Computed values

We ran DFT-r2SCAN on YLuO3 (P3m1) (-3% biaxial strain in the (0001) plane) and found that its a is 3.511 angstrom, its c lattice constant is 17.99 angstrom, its calculated density is 8.092 g/cm^3, its average nearest-neighbor distance is 2.206 angstrom, its shortest O–X distance (X in the first shell) is 2.122 angstrom and its d_max from O to its first coordination shell is 2.529 angstrom.
When Al3As5Ga5P3 (P3m1, trigonal) is calculated with DFT (LDA), the a is 3.910 angstrom, the c lattice constant is 25.77 angstrom, the calculated density is 4.367 g/cm^3 and the average nearest-neighbor distance is 2.389 angstrom.
When the magnesium zinc oxide Mg3Zn5O8 (Pm, monoclinic) is calculated with DFT-r2SCAN, the a is 7.640 angstrom, the lattice constant b is 3.256 angstrom, the c lattice constant is 7.642 angstrom, the calculated density is 4.628 g/cm^3, the average nearest-neighbor distance is 1.967 angstrom and the β (conventional cell) is 94.83 degrees.
We ran DFT-r2SCAN on beta-BW (uniaxially strained by -1.5% along [001]) and found that its a is 3.174 angstrom, its lattice constant b is 8.515 angstrom, its c lattice constant is 3.053 angstrom, its calculated density is 15.67 g/cm^3, its average nearest-neighbor distance is 2.080 angstrom and its shortest B–X distance (X in the first shell) is 1.844 angstrom. In the lab, BW (Cmcm) shows a = 3.135, b = 8.454, c = 3.066 Å (on the paper's own axes). In the lab, unstrained BW (orthorhombic high-temperature form, Cmcm) shows a density of 15.73 g/cm³.
When alpha-AlLiO2 (R-3m, rhombohedral) (uniaxially strained by +1% along [0001]) is calculated with DFT-PBEsol, the a is 2.802 angstrom, the c lattice constant is 14.33 angstrom, the calculated density is 3.371 g/cm^3, the average nearest-neighbor distance is 1.966 angstrom, the shortest O–X distance (X in the first shell) is 1.916 angstrom and the d_max from O to its first coordination shell is 2.114 angstrom. Experimentally, unstrained AlLiO2 (α, R-3m) has a = 2.799, c = 14.18 Å and a density of 3.401 g/cm³.
When MgV3Sn intermetallic (R-3m, rhombohedral) is calculated with DFT-PBE, the a is 5.432 angstrom and the c lattice constant is 20.68 angstrom.
When the strontium calcium titanium oxide SrCaTiO4 (I4mm, tetragonal) ((001)-plane biaxial strain: -1%) is calculated with DFT-PBE, the a is 3.849 angstrom, the c lattice constant is 12.41 angstrom, the calculated density is 4.329 g/cm^3, the average nearest-neighbor distance is 2.077 angstrom, the shortest Sr–X distance (X in the first shell) is 2.397 angstrom and the d_max from Sr to its first coordination shell is 2.731 angstrom.
When the strontium hafnium titanium oxide Sr3HfTi2O9 (P-3m1, trigonal) is calculated with DFT-PBEsol, the a is 5.599 angstrom, the c lattice constant is 6.872 angstrom, the calculated density is 6.062 g/cm^3, the average nearest-neighbor distance is 2.116 angstrom, the shortest Ti–X distance (X in the first shell) is 1.938 angstrom and the d_max from Ti to its first coordination shell is 1.964 angstrom.
We ran DFT-PBEsol on Pb3SSe2 (I4/mmm, tetragonal) and found that its a is 4.271 angstrom, its c lattice constant is 18.10 angstrom, its calculated density is 8.162 g/cm^3 and its average nearest-neighbor distance is 2.985 angstrom.
We ran DFT-PBEsol on the iron nickel telluride FeNiTe2 (P-3m1, trigonal) ((11-20)-plane biaxial strain: -2.4%) and found that its a is 3.846 angstrom, its c lattice constant is 5.093 angstrom, its calculated density is 9.204 g/cm^3, its average nearest-neighbor distance is 2.532 angstrom, its shortest Te–X distance (X in the first shell) is 2.527 angstrom and its d_max from Te to its first coordination shell is 2.626 angstrom.
We ran DFT-PBEsol on the magnesium cadmium zinc oxide MgCd2ZnO4 (Pm, monoclinic) ((001)-plane biaxial strain: +2.4%) and found that its a is 5.397 angstrom, its lattice constant b is 3.487 angstrom, its c lattice constant is 5.959 angstrom, its calculated density is 5.605 g/cm^3, its average nearest-neighbor distance is 2.026 angstrom and its shortest O–X distance (X in the first shell) is 1.959 angstrom.
When 4H-CGe (P63mc, hexagonal) ((0001)-plane biaxial strain: -2%) is calculated with DFT-r2SCAN, the a is 3.163 angstrom, the c lattice constant is 10.63 angstrom, the calculated density is 6.107 g/cm^3, the average nearest-neighbor distance is 1.948 angstrom, the shortest C–X distance (X in the first shell) is 1.947 angstrom and the d_max from C to its first coordination shell is 1.983 angstrom.
We ran DFT-PBE on vacancy-ordered double perovskite Cs2PbCl6 (Fm-3m) (at 3 GPa) and found that its a is 10.14 angstrom, its calculated density is 4.373 g/cm^3, its average nearest-neighbor distance is 2.778 angstrom, its shortest Cl–X distance (X in the first shell) is 2.548 angstrom, its d_max from Cl to its first coordination shell is 2.548 angstrom and its relative volume change is -17.67 %. In the lab, Cs2PbCl6 (Fm-3m) at ambient pressure shows a = 10.415 Å (experimental value quoted from earlier work).
We ran DFT-PBE on Si3C2 (Imm2) (at 15 GPa) and found that its a is 2.754 angstrom, its lattice constant b is 2.781 angstrom, its c lattice constant is 28.72 angstrom, its calculated density is 3.270 g/cm^3, its average nearest-neighbor distance is 1.924 angstrom and its shortest Si–X distance (X in the first shell) is 1.791 angstrom.
We ran DFT-PBE on O6Si2Sn (C222, orthorhombic) and found that its a is 5.235 angstrom, its lattice constant b is 9.613 angstrom, its c lattice constant is 5.909 angstrom, its calculated density is 3.025 g/cm^3 and its average nearest-neighbor distance is 1.660 angstrom.
When NbRuCo2 intermetallic (Pmm2, orthorhombic) (uniaxially strained by +0.5% along [100]) is calculated with DFT-PBEsol, the a is 3.703 angstrom, the lattice constant b is 3.678 angstrom, the c lattice constant is 11.01 angstrom, the calculated density is 10.36 g/cm^3, the average nearest-neighbor distance is 2.574 angstrom and the shortest Nb–X distance (X in the first shell) is 2.535 angstrom.